Computed values

At the DFT (PBEsol) level, silica in P6222 (shear strain of +3.6% between the [0001] and [11-20] directions) shows a computed smallest direct gap of 5.690 eV. Experimentally, unstrained SiO2 (P42/mnm) has an optical gap of 8.75 eV (single crystal, 290 K, optical absorption threshold).
At the PBE+D3(BJ) level, 2H-tungsten diselenide (biaxially strained by +4.5% in the (0001) plane) shows a computed smallest direct gap of 1.093 eV. In experiments on unstrained WSe2 (P63/mmc), the smallest direct gap is 1.62 eV (300 K, piezoreflectance).
According to DFT (r2SCAN), wurtzite GaAs in P63mc (+1.2% biaxial strain in the (0001) plane) has a computed smallest direct gap of 0.862 eV. Measurements on unstrained GaAs (F-43m) find a band gap of 1.43 eV (bulk).
According to HSE06@PBE, GaBNP in P-6m2 (+1.6% axial strain in the [11-20] direction) has a computed smallest direct gap of 0.924 eV.
According to hybrid DFT (HSE06), TiZrSrBaO6 in Pmmm (-2.4% axial strain in the [010] direction) has a computed smallest direct gap of 3.720 eV.
According to PBE0@PBE, gallium nitride in P63/mmc has a computed smallest direct gap of 3.124 eV. Measurements on GaN (2H, P63mc) find a band gap of 3.4 eV.
According to DFT (PBE), thallium lead iodide in Pm-3m has a computed smallest direct gap of 1.422 eV. When TlPbI3 (Cmcm) is measured, the band gap is 2.3 eV.
According to HSE06@PBE, ordered Sn0.25Si0.75O2 in C2/m (biaxially strained by -1% in the (010) plane) has a computed smallest direct gap of 5.601 eV.
According to GW (G0W0 from PBEsol), ordered Ge0.375Si0.625 in Cmm2 (uniaxial strain ∥ [010]: +1.6%, transverse dimensions constant) has a computed smallest direct gap of 0.745 eV.
According to GLLB-SC, Ga3PAs2 in Pmm2 has a computed smallest direct gap of 1.579 eV.
According to r²SCAN+D4, a sheet of AlIn4GaTe6 has a computed smallest direct gap of 1.863 eV.
According to DFT-LDA, ordered Ga0.4Al0.6Sb in Imm2 (biaxially strained by -2.25% in the (100) plane) has a computed smallest direct gap of 0.702 eV.
At the DFT (r2SCAN) level, Ta2LuScO8 in P2 shows a computed smallest direct gap of 4.605 eV.
At the HSE06@PBE level, ordered GaSe0.75S0.25 in P3m1 (shear strain of +3.6% between the [11-20] and [0001] directions) shows a computed smallest direct gap of 1.737 eV.
According to GW (G0W0 from PBEsol), AlIn3P4 in P-43m (-1% uniaxial strain along [110]) has a computed smallest direct gap of 1.786 eV. Measurements on AlIn3P4 (alloy, P63mc) find a band gap of 2.05 eV (nanostructure, 300 K, cathodoluminescence).
At the B3LYP level, indium monoselenide in R3m shows a computed smallest direct gap of 1.255 eV. Experimentally, it has a smallest direct gap of 1.35 eV (rhombohedral).